Simulation summary

Crystal & Symmetry & System & Functional & Remark & Result & measured \\
\hline
cubic Ce$_3$Pd$_3$Bi$_4$ & I$\bar{4}$3d, no. 220 & - & AM05 & - & formation enthalpy -0.78 eV per atom & - \\
hexagonal potassium tetrasilicate & P6$_3$/m, no. 176 & - & HSE06 & - & a 6.639 Å; cell length c 9.536 Å & a = 6.612, c = 9.51 Å (high-pressure phase K2SiSi3O9) \\
rhombohedral arsenic & - & - & r2SCAN+D3 & - & a 3.754 Å; cell length c 10.673 Å & a = 3.76, c = 10.548 Å (trigonal) \\
crocoite (lead(II) chromate) & - & - & vdW-DF-cx & - & formation enthalpy -1.74 eV per atom & formation enthalpy = -930.9 kJ/mol (298.15 K) \\
cubic dinickel orthosilicate & Fd$\bar{3}$m, no. 227 & - & LAK & - & volume per atom 9.5 Å³/atom & volume = 9.30 Å³/atom (293 K, diffraction) \\
antigorite m = 17 (Mg$_{48}$Si$_{34}$O$_{85}$(OH)$_{62}$) & - & - & revPBE, Reuss's bound, as under hydrostatic pressure & - & bulk elastic modulus 34 GPa & - \\
diamond-cubic germanium & Fd$\bar{3}$m, no. 227 & - & HSEsol & - & calculated minimum direct energy gap 0.91 eV & - \\
skutterudite iridium triantimonide & - & on the r2SCAN structure & HLE17 & - & calculated energy gap 0.00 eV & - \\
CdI2-type GeI2 & P-3m1 & on the r2SCAN+rVV10 structure & G0W0 from r2SCAN & - & calculated energy gap 2.87 eV & band gap = 2.59 eV (optical measurement) \\
Be3Mn4Si3O12S & P-43n & - & r2SCAN+D3 & D3 may have made this false & elastic stiffness c33 172 GPa; elastic stiffness c44 54.3 GPa; elastic stiffness c66 54.3 GPa & - \\
tetragonal CeCoIn$_5$ & P4/mmm, no. 123 & - & BLYP & - & a 4.760 Å; cell length c 7.762 Å & a = 4.613, c = 7.551 Å (tetragonal) \\
perovskite potassium trifluorocobaltate(II) & Pm$\bar{3}$m, no. 221 & - & PBE+D3 & - & static dielectric constant ε$_0$ 8.6 & static permittivity = 7.04 (capacitance at 100 kHz) \\